DFT results

crystal  space group  case  functional  remark  result  expt.
MgTiRuIr  F-43m, cubic  (111)-plane biaxial strain: +2%  r2SCAN+rVV10  -  N(E) within ~0.2 eV of EF 0.662 states/eV per atom; mean magnitude of the group velocity on the Fermi surface 4.629 10⁵ m/s; strain energy Es 11.77 meV per atom; mean in-plane stress (negative in compression) 6.469 GPa  -
hexagonal perovskite Ba5Ta4O15  -  -  r2SCAN+SOC  -  calculated band-gap energy 3.59 eV  band gap = 3.98 eV (powder, UV-vis diffuse reflectance)
BaLa2Ag3  P4/mmm  -  r²SCAN  -  cell volume per atom 29.7 Å³ per atom  -
Sb2STeSe  P2/m, monoclinic  -  PET-MAD-S 1.6+D3(BJ) (machine-learned potential)  -  Hill shear modulus 18.93 GPa; isotropic Young's modulus in the Voigt–Reuss–Hill (VRH) scheme 47.48 GPa; highest zone-center phonon frequency of the computed cell 211.4 cm^-1; alloy formation enthalpy from the R-3m parent compounds Sb2STe2 and Sb2SSe2 3.379 meV per atom; isotropic Poisson ratio (VRH) 0.254  -
GaCl2I  C2/m, monoclinic  P = 6 GPa  LDA  without LO-TO splitting  ω_max(Γ) 430 cm^-1  -
Ba3In2O5Se  P4/mmm  -  SevenNet-0 (machine-learned potential)  -  C44 18.43 GPa; isotropic Poisson ratio (VRH) 0.336; vL (polycrystal) 4.023 km/s; shear sound speed (polycrystalline) 2.001 km/s; θD from the mean sound velocity 246.9 K  -
Sb2STe2  C2/m, monoclinic  -  HSE06+D3(BJ)  -  calculated band-gap energy 0.49 eV  -
MgRhCuGa  F-43m  -  optB88-vdW  -  formation energy -0.38 eV atom⁻¹  -
Al6P3AsSb2  P3m1  -  r²SCAN  -  calculated minimum vertical band gap 1.027 eV  -
Zr3TiN  Pm-3m, cubic  -  LDA  -  cell volume per atom 17.1 Å³ per atom  -
InAlBP3  Cm, monoclinic  uniaxial [010] strain of +2.4%, laterally clamped  HSE06  -  calculated band-gap energy 1.31 eV  -
LaYO3  P21/m  -  HSE06  -  calculated minimum vertical band gap 5.705 eV  -